Computed values

cubic antiperovskite Ca3SnO ([111] axis strained uniaxially by -1.5%) was studied in PBEsol, where its cell volume per atom equals 22 A^3/atom. Experimentally, unstrained Ca3SnO (Pm-3m) has a volume of 22.59 Å³/atom (diffraction).